Calculated properties

formula	space group	system	theory	remark	result	expt.
rhombohedral ordered Ga$_{0.5}$Al$_{0.5}$N	R3m, no. 160	+3% biaxial strain in (11$\bar{2}$0), no Poisson relaxation	PET-MAD-S 1.6 (machine-learned potential)	-	softest optical mode frequency at q = 0 (negative if unstable) 187.7 cm-1	-
trigonal Sn$_{2}$SiGe$_{3}$	P3m1, no. 156	biaxial ε$_{∥}$ = +2%, (0001) plane	GFN1-xTB (tight binding)	-	total energy per atom referenced to zero strain 7.045 meV per atom; average in-plane stress (tensile positive) 2.107 GPa	-
orthorhombic ordered WGe$_{0.5}$Si$_{1.5}$	Amm2, no. 38	-	PBE	-	length of lattice vector a 4.607 Å; b 4.611 Å; lattice constant c 7.971 Å; density 10.29 g cm⁻³; mean nearest-neighbour distance 2.627 Å; shortest W–neighbor distance in the first coordination shell 2.628 Å	-
rhombohedral NiO	R$\bar{3}$m, no. 166	-	PBEsol	-	bulk modulus B 224 GPa	bulk modulus 170.99 GPa (trigonal, single crystal, 296 K, isothermal, Hill average, ultrasonic pulse)
cubic ordered Mg$_{0.75}$Cd$_{0.25}$O	Pm$\bar{3}$m, no. 221	biaxial ε$_{∥}$ = -1.5%, (111) plane	r2SCAN	-	atomic volume 10 Å^3/atom	-
monoclinic Ti$_{3}$Hf$_{2}$CN$_{4}$	C2/m, no. 12	-	LDA	-	atomic volume 10 Å^3/atom	-
hexagonal Hg$_{6}$TiMg	P$\bar{6}$m2, no. 187	-	PET-OMat-S (machine-learned potential)	-	atomic volume 22 Å^3/atom	-
rhombohedral MoS$_{2}$	-	biaxial ε$_{∥}$ = +1.5%, (0001) plane	LDA	without LO-TO splitting	ω$_{max}$(Γ) 463 cm-1	unstrained MoS2 (P63/mmc): highest zone-centre phonon 470 cm⁻¹ (300 K, infrared reflectivity)
hexagonal Y$_{3}$NaS$_{3}$TeSe	P$\bar{6}$, no. 174	-	PBEsol	-	atomic volume 37 Å^3/atom	-
cubic ZrMg$_{4}$N$_{4}$	P$\bar{4}$3m, no. 215	-	rVV10	-	hole effective mass m$_{h}$* harmonically averaged over directions 1.255 m0	-
trigonal SnSeTe	P3m1, no. 156	-	PBE+D3(BJ)	-	atomic volume 27 Å^3/atom	-
1T-PdTe$_{2}$	-	-	PBEsol	-	N(E) within ~0.2 eV of E$_{F}$ 0.479 states/eV per atom; average v$_{F}$ 6.689 10⁵ m/s	-
rhombohedral Pb$_{7}$Pt$_{4}$Sb	R3, no. 146	-	WC	-	N(E) within ~0.4 eV of E$_{F}$ 0.499 states/eV per atom	-
rhombohedral ordered In$_{0.5}$Ga$_{0.5}$S	R3m, no. 160	-	PBEsol+D3(BJ)	-	calculated E$_{g}$^dir 0.970 eV	-
tetragonal IrO$_{2}$	P4$_{2}$/mnm, no. 136	-	WC	-	N(E) within ~0.2 eV of E$_{F}$ 0.488 states/eV per atom	-
Co2PtNi	P4/mmm	-	RPBE	-	net spin moment 1.2 μB/atom	-
SbVSe$_{4}$	-	ultrathin sheet, -1.6% in-plane uniaxial strain perpendicular to the shortest lattice vector	PBE	-	calculated band gap 0.0 eV	-
IrNiCu4Ga4	P4mm	-	SevenNet-0 (machine-learned potential)	doubtful: it relaxed to a cell whose proportions differ from the given one's by over 8%; without LO-TO splitting	ω$_{max}$(Γ) 231 cm-1	-
hexagonal AlNbTiC	P$\bar{6}$m2, no. 187	P$\bar{6}$m2 site ordering, fraction of unlike pairs = 0%	PBE	-	N(E) within ~0.4 eV of E$_{F}$ 0.367 states/eV per atom	-
trigonal ordered Hg$_{0.5}$Zn$_{0.5}$Se	P3m1, no. 156	biaxial ε$_{∥}$ = -1%, (0001) plane	PET-MAD-S 1.6 (machine-learned potential)	-	atomic volume 26 Å^3/atom	-
zinc blende CdS	F$\bar{4}$3m, no. 216	-	PW91	doubtful: it includes the strain energy of another functional's geometry	energy relative to wurtzite 1.24 meV per atom	-
monoclinic Al$_{2}$B$_{4}$N$_{5}$P	Cm, no. 8	-	LDA	-	calculated band gap 0.0 eV	-
cubic HgRbF$_{3}$	Pm$\bar{3}$m, no. 221	biaxial ε$_{∥}$ = +3%, (001) plane	PBE	-	atomic volume 21 Å^3/atom	unstrained HgRbF3 (Pm-3m): volume 17.86 Å³/atom (diffraction)
rhombohedral PbSi$_{4}$C$_{5}$	R3m, no. 160	-	PBE	-	atomic volume 12 Å^3/atom	-